{"compound": "LuCu3S3", "space_group": "R-3", "method": "r²SCAN", "density ρ [g/cc]": 6.46, "energy relative to competing phases [meV per atom]": 8, "E_coh [eV atom⁻¹]": 4.53, "experimental value": "LuCu3S3 (trigonal, P-3): density = 6.47 g/cm³ (X-ray)"}
{"compound": "S–Al in Si (thickness 2 µm, doping 1.2E15 cm-3)", "method": "VASP (PBE, full mesh)", "Et − Ev of the first level [eV]": 0.752, "depth of the last level below the bottom of the conduction band [eV]": 0.402, "log10 dark current [A/cm²]": -17.6}
{"compound": "NbO₂F", "space_group": "Amm2", "method": "r²SCAN+rVV10", "volume [Å3/atom]": 15}
{"compound": "Si: the Si(001) surface with 3 Ge and 1 Si added, structure bf2227", "method": "Our DFT code (PBEsol)", "ΔE vs. initial structure [eV]": -0.34}
{"compound": "Ga-doped Ge (10^19.75 cm⁻³) grown at 900 °C", "method": "Our DFT code (r²SCAN)", "remark": "an upper limit", "log₁₀(compensating charge density/cm⁻³)": 12}
{"compound": "HfN/2.6 nm HfO₂/0.4 nm SiO₂ gate stack with 2 N in the O layer", "method": "drift-diffusion with the PBEsol/HSE06 barrier", "threshold gate voltage [V]": -0.0797, "sheet carrier concentration in the channel [10¹²/cm²]": 14.2}
{"compound": "delafossite CuYO₂", "space_group": "R3̄m", "system": "(011̄2) face", "method": "r²SCAN", "valence band maximum below the vacuum level [eV]": 4.6}
{"compound": "Zr₂BCl₂", "space_group": "R3̄m", "method": "rev-vdW-DF2", "magnetization M [μB per atom]": 0.0}
{"compound": "ThCr2Si2-type SrCo2Si2", "space_group": "I4/mmm", "method": "r²SCAN", "formation energy from the elements [eV atom⁻¹]": -0.5}
{"compound": "L12 GaFe₃", "method": "r²SCAN", "maximum atomic magnetic moment μ_max [Bohr magnetons]": 2.60, "saturation magnetization [T]": 1.75, "magnitude of the spin polarization at the Fermi level [%]": 48, "ferromagnetic stabilization energy relative to the lowest competing magnetic order [meV per magnetic atom]": 155, "experimental value": "GaFe3 (Fm-3m): ordered moment = 2.5 μB (for Fe)"}
{"compound": "SrZnO2", "space_group": "Pnma", "method": "r²SCAN+rVV10", "volume [Å3/atom]": 14, "experimental value": "volume = 13.90 Å³/atom (diffraction)"}
{"compound": "BeLi₂S₂", "space_group": "P4̄m2", "method": "HSE06", "calculated smallest valence-to-conduction band separation at the same k-point [eV]": 3.67}
{"compound": "Rh(111)-supported Pd₃Pt with an applied strain of −1.7% at 50 °C", "method": "RPBE harmonic vibrations", "metal–CO stretching wavenumber at the top site [1/cm]": 479}
{"compound": "Al₁₂Re", "space_group": "Im3̄", "method": "r²SCAN", "magnetization M [μB per atom]": 0.0}
{"compound": "vacancy-ordered double perovskite PtRb₂Br₆", "method": "r²SCAN+rVV10", "formation energy from the elements [eV atom⁻¹]": -1.2}
{"compound": "PICl4", "space_group": "Pbcm", "method": "HSE06+D3", "formation energy from the elements [eV atom⁻¹]": -0.6}
{"compound": "H2N–Si(NH)–Si–SH dimers at +1% strain", "method": "r²SCAN ΔSCF with a full core hole", "left-atom Si 2p BE shift [eV]": 0.86, "ΔBE(Si 2p, right atom) [eV]": 0.66}
{"compound": "Zn(aminopyrazine)(pyrazine)SiF6 at −1% strain", "method": "Our DFT code (rVV10)", "pore limiting diameter (PLD) [Å]": 3.06, "binding energy of CO₂ [kJ/mol]": 55.4, "binding energy of C₂H₂ [kJ/mol]": 61.0, "magnitude of the Xe adsorption energy [kJ/mol]": 46.3}
{"compound": "SrZrF6", "space_group": "Cmme", "method": "r²SCAN", "magnetization M [μB per atom]": 0.0}
{"compound": "AuMgAs", "space_group": "F4̄3m", "method": "r²SCAN", "volume [Å3/atom]": 20}
{"compound": "BeZnS₂", "space_group": "P4̄m2", "method": "r²SCAN", "formation energy from the elements [eV atom⁻¹]": -1.1}
{"compound": "InSe containing 10^17.3 Cd atoms/cm³, grown at 650 °C and anion richness 0.6 (0 = anion-poor, 1 = anion-rich)", "method": "Our DFT code (r²SCAN)", "log10 of the free hole concentration p in cm⁻³": 17.17, "log₁₀(compensating charge density/cm⁻³)": 16.15, "log10 of the solubility limit in cm⁻³": 18.27, "chemical-potential supersaturation [eV]": -0.230}
{"compound": "AlCu₃", "space_group": "Pmmn", "method": "r²SCAN", "calculated band-gap energy [eV]": 0.0}
{"compound": "SnSe containing 10^18.7 Na atoms/cm³, grown at 550 °C and anion richness 1 (0 = anion-poor, 1 = anion-rich)", "method": "VASP (PBEsol with hybrid band edges)", "log10 of the free hole concentration p in cm⁻³": 19.33, "EA − EV [eV]": 0.00163, "log₁₀(compensating charge density/cm⁻³)": 14.63, "log10 of the solubility limit in cm⁻³": 20.16, "chemical-potential supersaturation [eV]": -0.412}